Computed values

| compound | space group | case | lab value | functional | theoretical direct band gap [eV] |
|---|---|---|---|---|---|
| Sc3In2YN6 | P-3m1 | - | - | HSE06 | 2.515 |
| LiO | P-62m | +3% uniaxial strain along [1-100] | unstrained LiO (P63/mmc): optical gap 3.0 eV (powder, 295 K, UV/Vis diffuse reflectance) | r2SCAN | 3.421 |
| Al5C3N | P63mc | +3% biaxial strain in the (10-10) plane | - | GW (G0W0@PBEsol) | 2.384 |
| YSF | P-6m2 | on the lattice of YSeF | - | HLE16 | 2.358 |